DFT results

NiAs-type PtPb, (101̄0) surface plane, 3.8 Å thick layer | PET-MAD-S 1.6 (machine-learned potential) | surface energy: 0.77 J/m²
rutile iridium(IV) oxide, (1 1 0) surface plane, 6.4 Å thick layer | SevenNet-0 (machine-learned potential) | surface energy: 0.91 J/m²
W₂Mo (I4/mmm), (0 0 1) surface plane, 18.9 Å thick layer | DFT (PBEsol) | density of states within about 0.2 eV of the Fermi energy: 0.790 states/eV per atom
KAg₃Se₂ (C2/m) | DFT (r2SCAN) | cell length a: 16.54 Å | b-axis lattice constant: 4.369 Å | cell parameter along the c axis: 8.866 Å | mass density: 5.960 g/cm³ | mean nearest-neighbour (NN) spacing: 2.751 Å | angle between the a and c axes of the conventional cell: 115.1 degrees [expt.: a = 16.61, b = 4.384, c = 8.759 Å (crystal structure determination, on the paper's own axes)]